Computed values

At the rev-vdW-DF2 level, MoTaSe₄ [P-6m2] (+0.8% strain applied along the [11-20] axis) shows a calculated VBM–CBM gap of 0.00 eV.
At the GW (G0W0@PBE) level, marcasite FeS2 [Pnnm] shows a calculated VBM–CBM gap of 0.60 eV.
According to r2SCAN, rock-salt CaS [Fm-3m] (at 3 GPa) has a calculated VBM–CBM gap of 2.71 eV. As measured, CaS (Fm-3m) at ambient pressure has a band gap of 4.43 eV (roughly, an indirect gap between Γ and X, at an unstated temperature).
According to PBEsol, AlScLuN₃ [I4mm] has a calculated VBM–CBM gap of 0.00 eV.
At the WC level, VMn₃Na₂O₈ [R-3m] shows a calculated VBM–CBM gap of 0.00 eV.
At the PBEsol level, SnGeSi₁₀ [Cm] ((001) plane strained biaxially by -1.2%) shows a calculated VBM–CBM gap of 0.00 eV.
According to GW (G0W0@PBEsol), BiSbS₃ [R3m] has a calculated VBM–CBM gap of 0.64 eV.
At the HSE06@PBE level, SnZrMg₄O₈ [P2/m] ((001) plane strained biaxially by +1.5%) shows a calculated VBM–CBM gap of 5.11 eV.
According to LDA, Ta₂SnCGe₂ [P3m1] has a calculated VBM–CBM gap of 0.00 eV.
According to GW (G0W0@PBE), LiSbO₂ [P4mm] (-0.8% strain applied along the [110] axis) has a calculated VBM–CBM gap of 2.50 eV.
According to PBE, InScY₂N₄ [R3m] has a calculated VBM–CBM gap of 0.85 eV.
At the r2SCAN+D3(BJ) level, PtTe₂ [P-3m1] (+1% strain applied along the [0001] axis) shows a calculated VBM–CBM gap of 0.00 eV. When PtTe2 (1T monolayer, P-3m1) is measured, the band gap is 0.51 eV (monolayer, film, scanning tunneling spectroscopy).
According to TPSS, SnSiGe₂ [R-3m] has a calculated VBM–CBM gap of 0.00 eV.
At the GW (G0W0@PBE) level, MgO [P6₃/mmc] shows a calculated VBM–CBM gap of 4.57 eV. Experiment gives MgO (rocksalt, Fm-3m) a band gap of 7.77 eV (300 K).
According to LAK, Ga₂InAlO₆ [R3] has a calculated VBM–CBM gap of 3.67 eV.
According to WC, InGaAsBi [Cm] has a calculated VBM–CBM gap of 0.00 eV.